* defect chalcopyrite MgGa2Se4: DD-r²SCANH with spin-orbit coupling calculated band gap 3.42 eV [experiment: band gap 2.96 eV (defect chalcopyrite-like, tetragonal, powder, 300 K, UV-Vis-NIR diffuse reflectance)]
* Li2RaBaH6 in P4/mmm: r2SCAN optical dielectric constant calculated with r2SCAN 4.45
* H2N–Si–O–Si(O)–OCH3 dimers at +2% strain: VASP (PBE, initial state) O 1s BE shift -0.20 eV, left-atom Si 2p core level shift 0.55 eV, Si 2p XPS shift of the right-hand atom 0.85 eV
* K2Pd3As in R-3m, (10-11) surface: r2SCAN work function Φ 1.47 eV
* H in Rh containing 100 ppm Pd at 180 °C: PBE binding energy to the trapping centre 0.0287 eV
* NV defect in the −1 charge state with Ge in the cap position in zinc-blende SiC (1.3% ¹³C, 3.9% ²⁹Si): r²SCAN broken-symmetry total energies energy of the spin-zero state above the triplet 0.18 eV
* TiNiGe in Pnma, compare: structure: RPBE against the same structure DFT-RPBE total energy minus that of the lower structure reported for this attempt 11 meV per atom
* YPt2Pb in P63/mmc: r2SCAN mean atomic volume 21.1 Å3/atom
* GaN: GaN with 1 In, 2 N and 1 Si added, and 2 Ga removed, in charge state +1, structure 05411b: our DFT code (PBEsol) ΔE vs. initial structure -1.31 eV
* Rb2Na2In2O3 in P-1: optB86b-vdW D_calc 3.99 g/cm3, energy relative to the most stable decomposition products 56 meV per atom
* Ti4Re2Hg in P4/nmm, (001) surface: r²SCAN+rVV10 work function Φ 4.42 eV
* NdThP3Se in P21/m: r2SCAN mean atomic volume 23.3 Å3/atom
* LaPtGa in Pnma: r2SCAN D_calc 10.35 g/cm3, energy of cohesion 5.27 eV/atom, electronic DOS g(EF) 0.504 per eV per atom
* ⅔ NC + ⅓ P on the C face of 3C-SiC(111) at +3% strain: PBEsol (remark: counted from the hydrogen-terminated face) change in surface stress -5.09 N/m
* LiRaPt2Al2 in P-3m1: r²SCAN+rVV10 calculated band gap 0.00 eV
* LaTh2Ni2 in Cmmm: r²SCAN+rVV10 D_calc 9.78 g/cm3, energy relative to the most stable decomposition products 54 meV per atom, energy of cohesion 5.60 eV/atom, electronic DOS g(EF) 1.15 per eV per atom